Computed values

## SrAuSi (I-4m2)
DFT (PBEsol) results
phonon-limited resistivity at 300 K: 78.8 μΩ cm

## CsAu3Se2 (P-3m1)
DFT (r2SCAN) results
volume: 31.5 Å³ per atom
observed: volume = 29.64 Å³/atom (diffraction)

## Cu2Ga2Al (P-3m1)
DFT (r2SCAN) results
computed band gap: 0.00 eV

## W2TiMoSe8 (Pmm2), +2.25% shear strain between [010] and [100]
r2SCAN+rVV10 results
density of states within about 0.4 eV of the Fermi level: 0.293 states/eV per atom
energy relative to the unstrained cell: 0.429 meV/atom
shear stress: 0.286 GPa

## NO2 (Im-3)
HSE06+D3 results
computed smallest direct gap: 4.606 eV

## Ga2N (I41/amd)
DFT (r2SCAN) results
density: 6.625 g/cm³
mean distance to the nearest neighbour: 1.991 Å
lattice constant a: 4.579 Å
lattice constant c: 7.339 Å
mean distance from the Ga site to its 3 nearest neighbours: 2.194 Å

## half-Heusler MgPdSb (F-43m)
DFT (PBEsol) results
phonon-limited resistivity at 300 K: 10.0 μΩ cm

## In3PO7 (R3m)
AM05 results
electron effective mass: 0.29 electron masses

## ordered Sn0.5Ge2.5C (Cmm2)
DFT (PBEsol) results
density of states within about 0.2 eV of the Fermi level: 0.209 states/eV per atom

## Hf2TaIn (P4/mmm)
DFT (r2SCAN) results
remark: doubtful
phonon-limited resistivity at 300 K: 49.3 μΩ cm

## K2RhO2F (P-3m1)
PET-OMat-S (machine-learned potential) results
bulk modulus: 82 GPa

## MgHgSn2As3P (P1)
DFT (r2SCAN) results
density: 5.461 g/cm³
mean distance to the nearest neighbour: 2.570 Å
lattice constant a: 6.044 Å
lattice constant b: 6.087 Å
lattice constant c: 7.309 Å
mean distance from As to its 4 nearest neighbours: 2.631 Å

## CuPS3 (P4_2/mnm), +3.6% uniaxial strain along [001]
PET-MAD-S 1.6 (machine-learned potential) results
volume: 21.0 Å³ per atom

## La4Sc2O9 (P3m1)
DFT (PBEsol) results
volume: 14.3 Å³ per atom

## TaNb2Mo5 (I4/mmm)
hybrid DFT (HSE06) results
remark: without LO-TO splitting
highest zone-center phonon: 271 cm⁻¹

## ScPt5S (P4/mmm)
vdW-DF3-opt2 results
volume: 15.9 Å³ per atom

## Cu2InScSe3S (P1)
SevenNet-0 (machine-learned potential) results
shear modulus (Hill average): 13.88 GPa
Young's modulus (Hill average): 38.24 GPa
Poisson's ratio (Hill average): 0.378
longitudinal speed of sound in a polycrystal: 3.859 km/s
transverse speed of sound in a polycrystal: 1.711 km/s
elastic Debye temperature: 198.4 K

## Rh2InSn3 (Fmm2)
DFT (r2SCAN) results
bulk modulus: 121 GPa

## In3Ga2As4Sb (R3m)
hybrid DFT (HSE06) results
computed band gap: 0.00 eV

## Sc3Co2Ni (P4/mmm)
mBEEF results
density of states within about 0.4 eV of the Fermi level: 0.446 states/eV per atom
spin polarisation near the Fermi level: 17.29 %
largest spin moment on one atom: 1.238 μB

## PbHg4Te3Se2 (C2/m)
hybrid DFT (HSE06) results
computed band gap: 0.00 eV

## ordered Sn2.5Si0.5C (R3m)
DFT (r2SCAN) results
density of states within about 0.2 eV of the Fermi level: 0.189 states/eV per atom

## MoIrGe (F-43m)
DFT (r2SCAN) results
density of states within about 0.2 eV of the Fermi level: 0.779 states/eV per atom
mean Fermi velocity: 3.606 10⁵ m/s
Drude plasma energy (mean over directions): 4.564 eV
resistivity times mean free path, ρλ (mean over directions): 9.614 10⁻¹⁶ Ω m²

## LuMoO4Br (P-1), +1.6% uniaxial strain along [001], other dimensions held
PET-OMAD-S (machine-learned potential) results
remark: without LO-TO splitting
highest zone-center phonon: 910 cm⁻¹

## Fr2NbSeI4Cl (I4mm)
DFT (r2SCAN) results
volume: 42.5 Å³ per atom

## TaNbCu2Si4 (P4mm)
DFT (r2SCAN) results
density: 7.657 g/cm³
mean distance to the nearest neighbour: 2.491 Å
lattice constant a: 3.574 Å
lattice constant c: 8.715 Å
mean distance from the Ta site to its 12 nearest neighbours: 2.759 Å

## Hf4C2AsSe (P-6m2)
PET-MAD-S 1.6 (machine-learned potential) results
remark: without LO-TO splitting
highest zone-center phonon: 548 cm⁻¹

## ScWN3 (R3c)
SevenNet-0 (machine-learned potential) results
lowest optical phonon at the zone centre (negative if imaginary): 104.5 cm⁻¹

## TlHHfF6 (P1)
DFT (LDA) results
remark: doubtful: it includes the strain energy of another functional's geometry
formation energy: -2.97 eV per atom

## La2Au4Zn3Cd (C222)
DFT (LDA) results
density of states within about 0.4 eV of the Fermi level: 0.548 states/eV per atom

## YSbO4 (P2_1/c)
hybrid DFT (HSE06) results
computed band gap: 4.05 eV

## Cr2Mn3Al (P4/mmm), +1.5% biaxial strain in the (001) plane
DFT (PBEsol) results
volume: 11.3 Å³ per atom